Calculations on trigonal ordered BeZn0.5Cd1.5S0.5Se2.5 (No. 156) with PBE yield an E_form of -0.60 eV atom⁻¹.

Calculations on trigonal PbSi5C3Ge3 (No. 156) with optB88-vdW (remark: doubtful: it includes the strain energy of another functional's geometry) yield an E_form of 0.19 eV atom⁻¹.

With PBE+D3(BJ), we obtain for tetragonal Ga2Cd3O5Cl2 (No. 139) an E_form of -1.24 eV atom⁻¹.

Calculations on Ir2PtPdSi4 (Pm) with r2SCAN (remark: doubtful: it includes the strain energy of another functional's geometry) yield an E_form of -0.73 eV atom⁻¹.

Calculations on hexagonal K3ClBr2 (No. 187) (19% unlike-species pairs, P-6m2 ordering) with PBEsol yield an E_form of -1.86 eV atom⁻¹.

Calculations on orthorhombic NbBiCa2O6 (No. 38) with PBEsol yield an E_form of -2.43 eV atom⁻¹.

With PBE+D3(BJ), we obtain for trigonal SnSeTe (No. 156) an E_form of -0.22 eV atom⁻¹.

Calculations on orthorhombic SnZrSr2O6 (No. 25) with PBE (remark: doubtful: it includes the strain energy of another functional's geometry) yield an E_form of -2.64 eV atom⁻¹.

With PBEsol, we obtain for trigonal Cd6S5Se (No. 156) an E_form of -0.63 eV atom⁻¹.

Calculations on Ba5Ni4CO13 (Pm) with PBE+U yield an E_form of -2.08 eV atom⁻¹.

With PBE+D3(BJ), we obtain for rhombohedral ordered W0.5Mo0.5S2 (No. 160) an E_form of -0.98 eV atom⁻¹.

Calculations on ScSi2VO8 (I-4m2) with LDA yield an E_form of -2.95 eV atom⁻¹.

Calculations on Cr4GaB2C (P63/mmc) with PBE yield an E_form of -0.04 eV atom⁻¹.

Calculations on hexagonal La5Sb3 (No. 193) with PBE yield an E_form of -1.01 eV atom⁻¹. Experimentally, it has a formation enthalpy of -853.7 kJ/mol (300 K, direct-reaction isoperibol calorimetry).

With PBEsol, we obtain for zincblende silicon carbide an E_form of -0.27 eV atom⁻¹. In experiments on it, the formation enthalpy is -65.3 kJ/mol (cubic, beta, 298.15 K).

With LDA, we obtain for WReSe4 (P-6m2) (remark: doubtful: it includes the strain energy of another functional's geometry) an E_form of -0.35 eV atom⁻¹.

Calculations on hexagonal GaSe (gallium(II) selenide) (No. 187) with PET-MAD-S 1.6+D3(BJ) (machine-learned potential) yield an E_form of -0.69 eV atom⁻¹. Measurements on GaSe (P-6m2) find a formation enthalpy of -159 kJ/mol (298 K).

With r2SCAN, we obtain for Ba3HfZr2O9 (Cmmm) an E_form of -3.69 eV atom⁻¹.

Calculations on monoclinic NiCoSi2 (No. 4) with PET-OMat-S (machine-learned potential) yield an E_form of -0.52 eV atom⁻¹.

Calculations on monoclinic Al6P4SbAs (No. 6) with LAK (remark: doubtful: it includes the strain energy of another functional's geometry) yield an E_form of -0.59 eV atom⁻¹.

Calculations on tetragonal GaTa (No. 123) with PW91 yield an E_form of -0.09 eV atom⁻¹.

With PBE, we obtain for monoclinic Sn2Co2Ag3Pd (No. 6) an E_form of 0.09 eV atom⁻¹.

With r2SCAN, we obtain for rhombohedral Ni4P3S5 (No. 146) an E_form of -0.40 eV atom⁻¹.

Calculations on monoclinic ordered Si2.5Ge0.5Sb4 (No. 9) with PBEsol (remark: doubtful: it includes the strain energy of another functional's geometry) yield an E_form of 0.30 eV atom⁻¹.